Calculated properties

DFT (LDA) run on B2 CoFe (Pm-3m), -3% biaxial strain in the (111) plane finished: net moment = 2.11 μB/atom; vs lab value: unstrained Fe0.5Co0.5 (Pm-3m): saturation moment per atom = 2.42 μB (magnetization)
PET-OMAD-S (machine-learned potential) run on cubic Na3YO3 (sodium yttrium oxide) (No. 221) finished: volume = 14.2 Å³/atom
DFT-r2SCAN run on rhombohedral cesium hexabromotungstate(V) (No. 166), +1.5% biaxial strain in the (0001) plane finished: strain normal to the (0001) plane = -0.485 %
DFT (LDA) run on tetragonal intermetallic Mg2Sc2Ag3Zn (No. 115) finished: density of states within about 0.2 eV of the Fermi level = 0.596 states/eV per atom
PBEsol+SOC run on trigonal MgRaPH (No. 156), on the lattice of RaMgAsH finished: theoretical band gap = 1.73 eV
DFT-PBEsol run on CuAlC4N4 (P-43m) (remark: without LO-TO splitting) finished: top optical phonon = 2224 cm-1
DFT-r2SCAN run on monoclinic HfZnNa2SeS3 (No. 8) finished: energy of formation = -1.32 eV/atom
PET-OMat-S (machine-learned potential) run on trigonal lithium indium ditelluride (No. 156) (remark: without LO-TO splitting) finished: top optical phonon = 296 cm-1
SOGGA run on orthorhombic intermetallic WAg2Ni (No. 47) (remark: without LO-TO splitting) finished: top optical phonon = 252 cm-1
DFT-HSE06 run on hexagonal ScAgSi (scandium silver silicide) (No. 187) finished: density of states within about 0.2 eV of the Fermi level = 0.373 states/eV per atom, mean Fermi velocity = 6.394 10⁵ m/s, shear modulus (Hill average) = 59.23 GPa, Young's modulus (Hill average) = 149.4 GPa, elastic constant C11 = 213.0 GPa, elastic constant C12 = 84.49 GPa
DFT-r2SCAN run on CaLaNi2As2 (P-3m1) finished: lowest optical phonon at the zone centre (negative if imaginary) = 86.50 cm⁻¹
DFT-HSE06 run on Pt3Cd (Pm-3m), -0.8% biaxial strain in the (001) plane finished: density of states within about 0.2 eV of the Fermi level = 0.721 states/eV per atom, mean Fermi velocity = 5.394 10⁵ m/s, energy relative to the unstrained cell = 1.292 meV/atom, mean in-plane stress, positive in tension = -1.524 GPa